| Compound | Symmetry | System | Functional | Remark | Result | measured |
|---|---|---|---|---|---|---|
| Ba2CuTeO6 | C2/m, #12 | - | revPBE | it relaxed far from the starting structure; the highest polar mode's | TO phonon wavenumber at the Brillouin zone centre 617 1/cm | - |
| CoSb2O6 | P4_2/mnm, #136 | - | LAK | in its own antiferromagnetic order | total magnetic moment per atom 0.00 μ_B/atom | - |
| η-AuSn4 | Ccce | - | MS2 | - | length of lattice vector a 6.593 Å; unit-cell parameter b 11.811 Å; c lattice constant 6.575 Å | a = 6.547, b = 11.757, c = 6.496 Å (X-ray diffraction, on the paper's own axes) |
| Cu2NiSn | Fm-3m | - | MACE-MPA-0 (a learned potential that was trained on PBE), at its own relaxed structure and not DFT's | - | mean atomic volume 13.9 A^3/atom | volume = 13.26 Å³/atom (diffraction) |
| CeCo3B2 | P6/mmm, #191 | - | r2SCANh | - | Debye temperature (ΘD) 570 K | Debye temperature = 278 K (calorimetric, specific heat) |
| Ti5Si3 | P6_3/mcm, #193 | - | r2SCAN | - | aggregate shear modulus 103 GPa; orientation-averaged Young's modulus 250 GPa; orientation-averaged Poisson's ratio 0.218; elastic stiffness constant C11 301 GPa; elastic stiffness constant C12 116 GPa; elastic stiffness constant C13 54.6 GPa | shear modulus = 96 GPa (single crystal, Hill average of elastic constants measured by resonance), Young's modulus = 268 GPa (nanoindentation), Poisson's ratio = 0.22 (hexagonal D88 (Mn5Si3 type), single crystal, derived from measured single-crystal elastic constants), C11 = 285 GPa (hexagonal Ti5Si3, 298 K), C12 = 106 GPa (single crystal, rectangular parallelepiped resonance), C13 = 53.4 GPa (single crystal, rectangular parallelepiped resonance) |
| NaAlGe | P4/nmm | - | HSE06+D3 | - | length of lattice vector a 4.087 Å; c lattice constant 7.158 Å | a = 4.164, c = 7.427 Å (diffraction) |
| alpha-SrAl2O4 | - | using the r²SCAN-relaxed structure | QSGW | - | calculated smallest direct gap 9.09 eV | band gap = 6.5 eV |
| γ-Ge3N4 | - | - | LDA | - | length of lattice vector a 8.165 Å | a = 8.213 Å (powder, X-ray diffraction) |
| UB2 | P6/mmm | - | PBE0 | - | spin magnetic moment of U 1.13 Bohr magnetons | - |
| La5Ge3 | P6_3/mcm, #193 | - | MS2 | - | total magnetic moment per atom 0.14 μ_B/atom | - |
| BiCu3O2(SeO3)2Cl | Pmmn, #59 | - | HSE06 | - | spin magnetic moment of Cu 0.75 Bohr magnetons | - |
| monoclinic Sm2O3 | - | - | B3LYP | - | mean atomic volume 15.4 A^3/atom | volume = 14.97 Å³/atom (diffraction) |
| alpha-BiB3O6 | - | - | PBEsol | - | K0 46 GPa | bulk modulus = 38 GPa (high-pressure powder XRD) |
| K2Mg(CO3)2 | R-3m, #166 | - | r2SCAN+D4 | - | aggregate shear modulus 27.7 GPa; orientation-averaged Young's modulus 73.0 GPa; orientation-averaged Poisson's ratio 0.317; elastic stiffness constant C11 185 GPa; elastic stiffness constant C12 56.7 GPa; elastic stiffness constant C13 33.3 GPa | - |
| xenotime YPO4 | - | - | HSE06+D3 | without LO-TO splitting | maximum zone-center phonon frequency (no LO-TO splitting) 1090 1/cm | highest zone-centre phonon = 1056 cm⁻¹ (295 K, micro-Raman) |
| wolframite-type NiWO4 | - | - | BEEF-vdW | - | mean atomic volume 11.1 A^3/atom | volume = 10.65 Å³/atom (diffraction) |
| corundum-type Ti2O3 | R-3c | - | BEEF-vdW | - | aggregate shear modulus 86.9 GPa; orientation-averaged Young's modulus 229 GPa; orientation-averaged Poisson's ratio 0.315; elastic stiffness constant C11 324 GPa; elastic stiffness constant C12 146 GPa; elastic stiffness constant C13 155 GPa | shear modulus = 94.51 GPa (α-Al2O3 type, 296 K, Hill average of single-crystal constants, ultrasonic pulse), Poisson's ratio = 0.302 (α-Al2O3 type, 296 K, Hill average of single-crystal constants, ultrasonic pulse) |
| rocksalt UO | - | - | HSE06 | - | length of lattice vector a 4.884 Å | a = 4.93 Å (cF8) |
| spinel Co3O4 | - | - | r2SCAN+U | the highest polar mode's | TO phonon wavenumber at the Brillouin zone centre 673 1/cm | - |
| tetragonal BiOCl | - | - | r2SCAN+rVV10, harmonic | without LO-TO splitting | maximum zone-center phonon frequency (no LO-TO splitting) 487 1/cm | - |
| Al2SiO4(OH)2 | Pnma, #62 | - | HSEsol | - | calculated smallest direct gap 7.56 eV | - |
| ZnCr2Se4 | Fd-3m, #227 | - | PBE | - | calculated energy gap 0.10 eV | band gap = 1.28 eV (cubic normal spinel, single crystal, 300 K, optical) |
| TiBr2 | P-3m1, #164 | - | LDA | - | mean atomic volume 21.5 A^3/atom | - |